Calculated properties

crystal	space group	case	method	remark	result	experiment
trigonal NiCuIn	P3m1	-	DFT (PBE)	-	lattice constant a 4.225 Å; lattice constant c 2.858 Å; density 8.908 g/cm³; mean distance to the nearest neighbour 2.555 Å	-
Hf4ZnSn	C2/m	+3% biaxial strain in the (001) plane	revPBE	-	volume 22 Å³ per atom	-
3C-SiC	F-43m	+1% biaxial strain in the (001) plane, other dimensions held	Tersoff (force field)	-	energy relative to the unstrained cell 3.415 meV/atom; mean in-plane stress, positive in tension 5.314 GPa	-
BaBiO2Cl	Cmcm	-1% biaxial strain in the (001) plane	DFT-LDA	without LO-TO splitting	highest zone-center phonon 561 cm⁻¹	-
NbAsI	Cm	-4.5% uniaxial strain along [100]	PET-OMat-S (machine-learned potential)	-	energy relative to the unstrained cell 7.489 meV/atom; uniaxial stress, positive in tension -1.452 GPa	-
tetragonal ordered ZnTe$_{0.5}$Se$_{0.5}$	P-4m2	+1% biaxial strain in the (100) plane	PET-MAD-S 1.6 (machine-learned potential)	-	energy relative to the unstrained cell 1.576 meV/atom; mean in-plane stress, positive in tension 1.000 GPa	-
monoclinic ordered Hf$_{0.125}$Ti$_{0.875}$Si	Cm	-2.4% uniaxial strain along [010]	DFT-LDA	-	density of states within about 0.4 eV of the Fermi level 0.390 states/eV per atom; energy relative to the unstrained cell 6.271 meV/atom; uniaxial stress, positive in tension -5.456 GPa	-
orthorhombic PtCoSi$_2$	Pmc2$_1$	-2.4% uniaxial strain along [100]	DFT (PBE)	-	density of states within about 0.2 eV of the Fermi level 0.275 states/eV per atom; energy relative to the unstrained cell 3.013 meV/atom; uniaxial stress, positive in tension -2.672 GPa	-
NaCl-type SnSe	-	-	DFT (PBE)	-	volume 28 Å³ per atom	volume = 27.27 Å³/atom (diffraction)
CsCl-type YZn	-	-	DFT-LDA	-	density of states within about 0.2 eV of the Fermi level 1.162 states/eV per atom; mean Fermi velocity 2.776 10⁵ m/s; shear modulus (Hill average) 29.29 GPa; Young's modulus (Hill average) 76.80 GPa; elastic constant C11 85.63 GPa; elastic constant C12 58.89 GPa	C11 = 94 GPa, C12 = 46.5 GPa (single crystal, single-crystal measurement)
orthorhombic Ca$_2$SnTiO$_6$	Pmm2	-	DFT (r2SCAN)	-	volume 13 Å³ per atom	-
B27-TiB	-	+1.6% biaxial strain in the (001) plane	DFT (r2SCAN)	-	density of states within about 0.2 eV of the Fermi level 0.458 states/eV per atom	-
monoclinic NbPt$_2$Se$_6$	C2/m	-	r2SCAN+rVV10	doubtful: it includes the strain energy of another functional's geometry	formation energy -0.5 eV per atom	-
rutile RuO$_2$	-	-	GFN1-xTB (tight binding)	-	volume 11 Å³ per atom	volume = 10.45 Å³/atom (diffraction)
cubic PdAl	Pm-3m	on the lattice of NiAl	rSCAN	-	density of states within about 0.2 eV of the Fermi level 0.265 states/eV per atom; mean Fermi velocity 11.51 10⁵ m/s	-
cubic Mn$_6$FePd	Pm-3	-	DFT (r2SCAN)	not the ground state; doubtful	elastic constant C11 183.0 GPa; elastic constant C12 32.15 GPa; elastic constant C44 -26.58 GPa	-
orthorhombic VNb$_2$TaO$_8$	Cmm2	-	SCAN	-	magnetic moment 0.3 μB per atom	-
tetragonal ZnSn$_2$CuO$_4$	P4mm	-	SevenNet-l3i5 (machine-learned potential)	without LO-TO splitting	highest zone-center phonon 473 cm⁻¹	-
SnGeSi6	P-42m	+2.25% uniaxial strain along [110]	PET-OMat-S (machine-learned potential)	without LO-TO splitting	highest zone-center phonon 460 cm⁻¹	-
K2Li2GeSe4	Fddd	-	DFT (PBE)	-	static dielectric constant 14	-
CaYPS	P4/mmm	-	WC	-	density of states within about 0.2 eV of the Fermi level 0.035 states/eV per atom	-
InGaO$_3$ II	-	-4.5% biaxial strain in the (11-20) plane	DFT-LDA	-	volume 11 Å³ per atom	unstrained InGaO3 (P63/mmc): volume = 11.42 Å³/atom (diffraction)
rhombohedral MgSe	R3m	-	DFT-LDA	-	formation energy -1.2 eV per atom	MgSe (phase not stated): formation enthalpy = -65.2 kcal/mol (298 K)
CdHg3Te4	P-4m2	-	PET-OMat-S (machine-learned potential)	without LO-TO splitting	highest zone-center phonon 136 cm⁻¹	-